rutile HfO2 (#136) | WC | VRH shear modulus G: 104.3 GPa | E_VRH: 272.2 GPa | elastic stiffness c11: 284.3 GPa | elastic stiffness c12: 210.4 GPa | elastic stiffness c13: 161.3 GPa; vs experimental value: HfO2 (P21/c): shear modulus 109.2 GPa (powder, sonic resonance at room temperature); HfO2 (phase not stated): Young's modulus 220 GPa
MgBe3Se4 (#215), +1.5% equibiaxial strain in (001) | r2SCAN | mean atomic volume: 19.7 Å³ per atom
Ti4Ga2GeC (#164) | rMS-RPBEl | density of states within about 0.2 eV of the Fermi energy: 0.647 states/eV per atom
Mn2Fe3Co2 (#8) | HSE12 | computed band gap: 0.00 eV
AgAlSiTe4 (#82), uniaxial [001] strain of +0.8% | B1WC | computed lowest direct band-gap energy E_dir: 2.497 eV | E(ε) − E(0): 0.185 meV/atom | uniaxial normal stress (compression negative): 0.278 GPa
Ca2Pd3Ga (#166) | SevenNet-l3i5 (machine-learned potential) | ΔE_f: -0.78 eV atom⁻¹
Ti2WAl2 (C2/m) | PBEsol | θ_D from the mean sound velocity: 424.9 K
RuCoGe2Si2 (#166) | PBEsol | ΔE_f: -0.27 eV atom⁻¹
F (#69), at p = 4 GPa | LDA | computed lowest direct band-gap energy E_dir: 0.797 eV
W3VSi8 (Cmmm) | MACE-MPA-0 (machine-learned potential) (remark: without LO-TO splitting) | maximum zone-center phonon frequency (no LO-TO splitting): 400 cm^-1
C4H4AlI3N2 (P-1) | HSE06+D3(BJ) (remark: doubtful) | harmonic average of the effective mass of holes over crystal directions: 2.102 m_e
cubic perovskite BaNpO3 | r2SCAN | magnetic moment per atom: 0.60 μB per atom
La3RhSe2 (#139) | r²SCAN+SOC | ΔE_f: -1.74 eV atom⁻¹
Ca2Y3LuO8 (#8) | r2SCAN | computed lowest direct band-gap energy E_dir: 3.670 eV
ZnLuAlTe4 (#82) | r2SCAN | ΔE_f: -0.78 eV atom⁻¹
Rb2K2HgP2 (#166) | HSE06 | computed band gap: 1.51 eV
In7PBi4Sb2 (#160) | PBEsol | mean atomic volume: 35.1 Å³ per atom
rhombohedral KNbO3 (R3m), +0.75% shear strain between [11-20] and [1-100] | PET-OMAD-S (machine-learned potential) | E(ε) − E(0): 0.137 meV/atom | shearing stress: 0.483 GPa
TaReGe (#189), keeping the TaCrGe lattice | HSE06 | computed band gap: 0.00 eV
LaAgIn5 (#123) | r2SCAN | lattice parameter along the a axis: 4.873 Å | length of lattice vector c: 7.621 Å | D_calc: 7.533 g cm⁻³ | ⟨d_NN⟩: 3.011 Å
Mg2Pd5Ag3Au2 (#8), at p = 2.5 GPa | optB88-vdW | density of states within about 0.4 eV of the Fermi energy: 0.355 states/eV per atom
Ti5WRu4 (#123), at p = 4 GPa | vdW-DF3-opt1 | density of states within about 0.2 eV of the Fermi energy: 0.482 states/eV per atom
SrRhBr6 (#166) | PBEsol | magnetic moment per atom: 0.12 μB per atom
Hf5ZrO2 (C2) | r2SCAN | density of states within about 0.2 eV of the Fermi energy: 0.288 states/eV per atom